PBEsol predicts that CuScOTe (Pmm2) (+3% (001) biaxial strain) (remark: without LO-TO splitting) has a top zone-centre optical mode of 291 cm⁻¹.
PBEsol predicts that B1 InN (under uniaxial strain of +1.5% in the [001] direction, other dimensions fixed) (remark: without LO-TO splitting) has a top zone-centre optical mode of 280 cm⁻¹. Experimentally, InN (F-43m) has a highest zone-centre phonon of 457 cm⁻¹ (film, Raman scattering).
PET-MAD-S 1.6+D3(BJ) (machine-learned potential) gives GaSc5N6 (C2/m) (remark: without LO-TO splitting) a top zone-centre optical mode of 692 cm⁻¹.
SevenNet-l3i5+D3(BJ) (machine-learned potential) gives Cd3HgS2Se2 (P3m1) (+1% (0001) biaxial strain) (remark: without LO-TO splitting) a top zone-centre optical mode of 271 cm⁻¹.